Crystal	Symmetry	System	Theory	Remark	Result	expt.
Au<sub>3</sub>Ca<sub>4</sub>Sb	No. 139	-	HSE	-	second-order elastic constant C<sub>33</sub> 78.22 GPa; second-order elastic constant C<sub>44</sub> 24.62 GPa; VRH Poisson's ratio 0.281; speed of sound (longitudinal, polycrystalline) 3.352 km s⁻¹; polycrystalline transverse sound velocity 1.849 km s⁻¹; Debye temperature Θ<sub>D</sub> from the average sound velocity 208.9 K	-
BeCu2TiSe4	I-42m	-	PET-OMAD-S (machine-learned potential)	-	atomic volume 20.0 Å³ per atom	-
BaSe<sub>3</sub>W	No. 221	-	PET-OMat-S (machine-learned potential)	-	speed of sound (longitudinal, polycrystalline) 3.801 km s⁻¹; polycrystalline transverse sound velocity 1.863 km s⁻¹; Debye temperature Θ<sub>D</sub> from the average sound velocity 210.5 K	-
Al5N3P2	I4/mmm	-	GGA-PBEsol	-	atomic volume 11.8 Å³ per atom	-
AuIn<sub>2</sub>Ni<sub>2</sub>	No. 156	at 4 GPa	GGA-PBEsol	-	electronic DOS in a window of about ±0.2 eV centered on the Fermi energy 0.501 states/eV per atom	-
Cd8RhU2	No. 123	-	r²SCAN	-	electronic DOS in a window of about ±0.4 eV centered on the Fermi energy 0.899 states/eV per atom	-
wurtz-stannite Cu<sub>2</sub>HgS<sub>4</sub>Si	-	-	SOGGA	-	formation energy per atom -0.43 eV atom⁻¹	-
Ag<sub>2</sub>AuS<sub>2</sub>	No. 12	-	PET-OMat-S (machine-learned potential)	doubtful: it relaxed to a cell whose proportions differ from the given one's by over 8%; without LO-TO splitting	maximum zone-center phonon frequency (no LO-TO splitting) 325 cm⁻¹	-
Cs3KRb2S6	Imm2	-	GGA-PBEsol	-	lattice constant a 7.111 Å; b-axis length 14.93 Å; c-axis lattice parameter 8.641 Å; mass density 2.900 g cm⁻³; mean NN distance 2.723 Å	-
BiMgPb<sub>2</sub>Sb	No. 36	-	r²SCAN	-	atomic volume 32.4 Å³ per atom	-
Al<sub>2</sub>In<sub>4</sub>Y<sub>3</sub>	No. 12	-	HSE	-	electronic DOS in a window of about ±0.2 eV centered on the Fermi energy 0.289 states/eV per atom	-
Mo<sub>3</sub>Re<sub>2</sub>V<sub>2</sub>	No. 12	-	LAK	-	electronic DOS in a window of about ±0.2 eV centered on the Fermi energy 0.519 states/eV per atom	-
Cs2RbKCd4P4	C2/m	+1% biaxial strain in the (010) plane	r²SCAN	-	harmonic mean of the directional hole effective masses 0.129 m_0; strain-induced change in total energy 0.966 meV per atom; average in-plane stress (tensile positive) 0.626 GPa	-
Sn3Si	I-42d	-	rVV10	doubtful: the k-mesh, or the interpolation on it, may be too coarse	electronic DOS in a window of about ±0.2 eV centered on the Fermi energy 0.525 states/eV per atom	-
SrSbAsO6	P-31m	-	GW (G₀W₀@r2SCAN)	-	theoretical minimum direct band gap 5.621 eV	-
Hf<sub>2</sub>N<sub>5</sub>NbTi<sub>2</sub>	No. 166	-1.2% (0001) biaxial strain	GGA-PBEsol	-	atomic volume 10.3 Å³ per atom	-
Zr2MoSiC4	P3m1	-	r²SCAN	-	R at 589 nm 34.91 %; 589 nm refractive index 3.561; k at 589 nm 1.040; 193 nm refractive index 1.761; k at 193 nm 2.207	-
HfCrNb2C4	C2/m	spins alternating (110) planes	GGA-PBEsol	-	electronic DOS in a window of about ±0.4 eV centered on the Fermi energy 0.434 states/eV per atom; largest atomic spin magnetic moment 1.608 Bohr magnetons; ΔE vs. ferromagnetic start 57.66 meV per Cr atom	-
Pb4H8N2S2	C2/c	-	rVV10	-	lowest zone-center optical phonon frequency (negative if imaginary) 21.68 cm⁻¹	-
Fe<sub>5</sub>Si<sub>4</sub>W	No. 123	-	PET-OMat-S (machine-learned potential)	-	B<sub>0</sub> 247 GPa	-
AgAlSiO4	I-4	-	DFT-LDA	-	lowest zone-center optical phonon frequency (negative if imaginary) 92.60 cm⁻¹	-
GeO<sub>8</sub>Zr<sub>3</sub>	No. 121	[001] axis strained uniaxially by -0.8%	rigid-ion Morse (force field)	-	atomic volume 11.0 Å³ per atom	unstrained GeO8Zr3 (I-42m): volume = 10.91 Å³/atom (diffraction)
Cu<sub>3</sub>Mo	No. 59	-	r²SCAN	-	lattice constant a 4.206 Å; b-axis length 5.435 Å; c-axis lattice parameter 4.413 Å; mass density 9.436 g cm⁻³; mean NN distance 2.522 Å; smallest separation between any molybdenum atom and another atom 2.567 Å	-
K2NiF4-type C2S	No. 139	at 16 GPa	GGA-PBEsol	-	atomic volume 9.7 Å³ per atom	Ca2SiO4 (P21/c) at ambient pressure: volume = 12.32 Å³/atom (diffraction)